Computed values

We ran SOGGA11 on Hf2PtSi2 (space group C2/m) and found that its electronic DOS in a window of about ±0.2 eV centered on the Fermi energy is 0.365 states/eV per atom.
When B2Ir (space group Pmmn) is calculated with vdW-DF, the electronic DOS in a window of about ±0.2 eV centered on the Fermi energy is 0.271 states/eV per atom.
When CuIn5Ni2 (space group Imm2) is calculated with GGA-PBEsol, the electronic DOS in a window of about ±0.2 eV centered on the Fermi energy is 0.457 states/eV per atom.
We ran LDA on Fe3Si (space group Fm-3m) (+2.4% uniaxial strain along [001]) and found that its electronic DOS in a window of about ±0.2 eV centered on the Fermi energy is 1.103 states/eV per atom, its mean magnitude of the group velocity on the Fermi surface is 1.679 10⁵ m/s, its spin polarization near EF is 35.68 % and its maximum local spin moment is 2.335 Bohr magnetons. In experiments on unstrained Fe3Si (Fm-3m), the ordered moment is 1.2 μB (for Fe).
We ran vdW-DF on Br6NbV (space group Fm-3m) and found that its electronic DOS in a window of about ±0.2 eV centered on the Fermi energy is 0.555 states/eV per atom, its spin polarization near EF is -90.11 % and its maximum local spin moment is 2.659 Bohr magnetons.
We ran HSE06+D3(BJ) on TaPt2S2Se4 (space group P3m1) and found that its electronic DOS in a window of about ±0.2 eV centered on the Fermi energy is 0.190 states/eV per atom.
When FeNi4Pt4Ru (space group P4mm) (-0.75% isotropic strain within the (110) plane) is calculated with HSE, the electronic DOS in a window of about ±0.2 eV centered on the Fermi energy is 0.403 states/eV per atom, the spin polarization near EF is -8.04 % and the maximum local spin moment is 3.413 Bohr magnetons.
When CoPd3 (space group I4/mmm) is calculated with HSE, the electronic DOS in a window of about ±0.2 eV centered on the Fermi energy is 0.425 states/eV per atom, the spin polarization near EF is -46.89 % and the maximum local spin moment is 2.623 Bohr magnetons. When CoPd3 (alloy, Fm-3m) is measured, the ordered moment is 2 μB (for Co, neutron diffuse scattering).
When Cs3O4F (space group I4/mmm) (on the lattice of Rb3O4F) is calculated with r²SCAN, the electronic DOS in a window of about ±0.2 eV centered on the Fermi energy is 1.107 states/eV per atom.
We ran rVV10+SOC on MnRu3Sc2 (space group P-3m1) and found that its electronic DOS in a window of about ±0.2 eV centered on the Fermi energy is 0.787 states/eV per atom, its maximum local spin moment is 2.618 Bohr magnetons and its maximum on-site orbital magnetic moment (absolute value) is 0.045 Bohr magnetons.
When GeRh2SiSr (space group P4/nmm) is calculated with vdW-DF-cx (remark: doubtful), the electronic DOS in a window of about ±0.2 eV centered on the Fermi energy is 0.554 states/eV per atom.
When L10 IrTi is calculated with OFR2, the electronic DOS in a window of about ±0.2 eV centered on the Fermi energy is 0.928 states/eV per atom and the mean magnitude of the group velocity on the Fermi surface is 4.309 10⁵ m/s.